formula; symmetry; system; experiment; functional; remark; result
DyMg5CuAg3; P4mm; -; -; PBEsol, quasi-harmonic to first order; -; "average linear thermal expansion coefficient at 300 K (PBEsol) 20.7 ppm/K; mode-averaged Grüneisen parameter at 300 K calculated with the PBEsol functional 1.67; PBEsol temperature derivative of pressure at constant volume at 300 K 3.48 MPa/K"
Li2Sc2Zr2Pt5; I4/mmm; -; -; a learned potential, on a structure that the potential relaxed and DFT didn't; -; "volume of the MLFF-optimized structure without DFT optimization 16.88 Å³ per atom; energy of formation ΔE_f from a machine-learned interatomic potential at the geometry optimized with that potential rather than DFT -0.948 eV per atom; ΔE_MLIP vs. competing phases (MLIP-relaxed, not DFT-relaxed) 41 meV atom⁻¹"
defect chalcopyrite CdIn2Se4; I-4; -; -; perturbation theory for the dielectric response (r²SCAN); -; high-frequency relative permittivity used in polaron modelling 6.72
SrCaN; P3m1; -; -; optB86b-vdW; -; formation energy from the elements -0.78 eV per atom
TiPd5; Cmmm; -; -; r²SCAN, for the best-conducting or the mean polarisation; above a zero of ε1 at 0.88 eV that is too damped to count; lowest plasmon energy (best-conducting or mean polarization) 8.55 eV
PbNbS2; P6_3/mmc; -; -; DFT (PBEsol); -; "product λ⟨ω²⟩ of EPC constant and mean square phonon frequency 144 meV²; logarithmic average phonon frequency ω_log 13.1 meV"
LiBrO3·H2O; P1; wavelength: 532; -; crystal optics for second-harmonic generation (r²SCAN's bands, shifted to HSE06's gap); -; "birefringence value (Δn) at λ = 532 nm 0.164; shortest phase-matched second-harmonic wavelength 233 nm"
VCoP; Pnma; -; -; r2SCAN meta-GGA; -; "ρ 6.85 g cm⁻³; energy relative to competing phases -165 meV atom⁻¹; atomisation energy per atom 5.10 eV per atom; density of states at the Fermi level 0.07 per eV per atom"
CsRh2Bi2; I4/mmm; -; -; r2SCAN meta-GGA; -; "ρ 8.53 g cm⁻³; energy relative to competing phases -37 meV atom⁻¹; atomisation energy per atom 3.55 eV per atom; density of states at the Fermi level 0.33 per eV per atom"
LiPd2CuH; P4/mmm; -; -; r2SCAN meta-GGA; -; net spin moment 0.00 μB/atom
RhH2; P63mc; -; -; r2SCAN meta-GGA; -; net spin moment 0.00 μB/atom
SrFeP; P4/nmm; -; -; r²SCAN+rVV10; -; computed band gap E_g 0.00 eV
RbSn2BrF4; Fmm2; -; -; r²SCAN+rVV10; -; net spin moment 0.00 μB/atom
YSeS; Cmcm; -; -; r²SCAN+rVV10; -; formation energy from the elements -1.95 eV per atom
Sr(HF)2(HF2)F; Cmce; -; -; r2SCAN meta-GGA; -; computed band gap E_g 8.11 eV
RuOsAl2; Fm-3m; -; -; r2SCAN meta-GGA; -; "smallest principal value of ħω_p 8.28 eV; total solar absorptance of a smooth, flat surface 27 %; −ε′/ε″ (633 nm) 3.57; reflectance at 633 nm 84 %; visible light transmission (VLT) at 10 nm film thickness 73 %; 633 nm reflectivity contrast between light polarizations 0 points"
Li3Cu2SbO6; C2/c; -; -; r2SCAN meta-GGA; -; "ρ 5.26 g cm⁻³; energy relative to competing phases 32 meV atom⁻¹; atomisation energy per atom 4.23 eV per atom"
Ba2SeCl2; P-4m2; -; -; r²SCAN+rVV10; -; net spin moment 0.00 μB/atom
Zr3Ti3NiTe2; P-62m; -; -; phonons alone in PBEsol, at 300 K; -; electron mean free path at 300 K 3.8 nm
Zr(BO3)F; P2_1/m; -; -; HSE06 hybrid DFT; -; computed band gap E_g 5.40 eV
Ti3ZnB4; P-6m2; -; -; DFT (PBEsol); -; "phonon contribution to the resistivity at T = 300 K along the best-conducting axis 18.66 μΩ-cm; electrical resistivity anisotropy ratio (max/min) 6.65; phonon contribution to the electrical resistivity at 77 K (Ziman formula) 4.37 μΩ-cm; phonon-limited TCR at 300 K 0.38 % per K; electron mean free time in the Drude model at 300 K 13.1 fs; Drude plasma frequency ω_p from PBEsol 3.79 eV"
BiSbI2; C2/m; -; -; HSE06 hybrid DFT; -; computed band gap E_g 1.25 eV
Sr2Bi2IBr; P4mm; -; -; r2SCAN meta-GGA; -; "spectral width of the transparent region above the lowest plasmon frequency 0.00 eV; width of the photon-energy range with indefinite permittivity 2.19 eV; CIELAB chroma 45; lightness index L* 80; redness (a*) -3; yellowness (b*) 45"
Na2PdTe2; Cmc2_1; -; -; r2SCAN meta-GGA; -; total (electronic + ionic) dielectric constant 15.3
Hg2PO3F; Cm; -; -; r²SCAN, of the electrons alone; -; "Δn 0.618; refractive index 1.933"
ScMg2NbC; P3m1; -; -; DFT (PBEsol); -; "phonon contribution to the resistivity at T = 300 K along the best-conducting axis 16.40 μΩ-cm; electrical resistivity anisotropy ratio (max/min) 6.48; phonon contribution to the electrical resistivity at 77 K (Ziman formula) 2.60 μΩ-cm; phonon-limited TCR at 300 K 0.40 % per K; electron mean free time in the Drude model at 300 K 22.9 fs; Drude plasma frequency ω_p from PBEsol 3.06 eV"
CsKLa2O4; Pm; -; -; HSE06 hybrid DFT; -; computed band gap E_g 4.82 eV
AlNb(CN2)4; P2/c; -; -; r2SCAN meta-GGA; -; ε_inf 4.62
CsAlF4; P-62m; -; volume 16.12 Å³/atom (diffraction); r2SCAN meta-GGA; -; V/N 16.0 Å³ per atom
Cs3Mn2GeCl9; P-3m1; -; -; r²SCAN+rVV10; -; computed band gap E_g 2.96 eV
ZrPtP; P-6m2; wavelength: 633, thickness: 10; -; PBEsol, from the optical spectrum; -; conduction-electron plasma energy 4.63 eV
Lu3GaZr2F20; C2/c; -; -; r2SCAN meta-GGA; -; V/N 14.9 Å³ per atom